Calculated properties

zinc blende ZnO was studied in SCAN, where its bulk modulus equals 159 GPa. Measurements on ZnO (hexagonal, P63mc) find a bulk modulus of 143 GPa (293 K, polycrystal average from single-crystal data). CrPtS4 (P2/m) (+3% biaxial strain in the (100) plane) was studied in HSE06, where its computed band gap equals 0.00 eV. Within PBE, cubic perovskite KNbO₃ (uniaxial strain ∥ [111]: -0.8%) is found to have an energy relative to the unstrained cell of 0.672 meV/atom and a uniaxial stress, positive in tension of -1.933 GPa. Within PBEsol, VTaSi₂ (Immm) is found to have a density of 8.519 g/cm³, a mean distance to the nearest neighbour of 2.503 Å, a lattice constant a of 3.342 Å, a lattice constant b of 4.428 Å, a lattice constant c of 7.587 Å and a mean distance from the V site to its 12 nearest neighbours of 2.737 Å. Within GW (G₀W₀@PBE), BaSe3 (P-421m) is found to have a computed smallest direct gap of 1.966 eV. As measured, it has a smallest direct gap of 1.7 eV (powder, optical absorption edge). Within rev-vdW-DF2, CuGaO₂ (Cmc2₁) ((001) biaxial strain, ε∥ = +1.5%, ε⊥ = 0) is found to have a mean distance to the nearest neighbour of 1.922 Å, a shortest distance from O to its first shell of neighbours of 1.850 Å and a longest distance from O to its first shell of neighbours of 2.238 Å. MgSnO₂ (P4mm) was studied in SevenNet-0+D3(BJ) (machine-learned potential), where its volume equals 16.1 Å³/atom. Within PBE, Ga₅AlP₃As₃ (Pmm2) (+2% axial strain along [001] at fixed cross-section) is found to have a hole mass (harmonic mean over directions) of 0.161 m_e. Within PBE, HfNiGe (F4̄3m) (+2% (001) biaxial strain) (remark: without LO-TO splitting) is found to have a top optical phonon of 230 cm-1. Within LDA+U, cubic double perovskite Ba₂FeMoO₆ (uniaxial strain ∥ [111]: +0.75%) is found to have a net moment of 0.40 μB/atom. In experiments on unstrained Ba2FeMoO6 (double perovskite, Fm-3m), the saturation moment per atom is 0.3 μB (polycrystal, high-field value, low temperature, SQUID magnetometry). zinc blende CdTe was studied in GW (G₀W₀@LDA), where its computed band gap equals 1.16 eV. In the lab, it shows a band gap of 1.45 eV (bulk). γ-CuBr (F-43m) (-1% uniaxial strain along [111]) was studied in PBE+D3(BJ), where its computed smallest direct gap equals 0.965 eV. In experiments on unstrained CuBr (cubic, F-43m), the band gap is 2.94 eV (300 K, direct).